We ran HSE06 on SrBiFeTiO6 in Pc and found that its calculated band gap is 3.5 eV.
We ran r2SCAN on strontium orthostannate (Sr2SnO4) in #138 and found that its calculated band gap is 3.6 eV. Experiment gives Sr2SnO4 (Cmce) an optical gap of 4.6 eV (roughly, at an unstated temperature, by optical absorption).
We ran HSE06 on ZnPdIn2Te4 in #121 (remark: without spin-orbit coupling) and found that its calculated band gap is 0.1 eV.
When NaCaBrCl4 in #62 is calculated with HSEsol, the calculated band gap is 3.7 eV.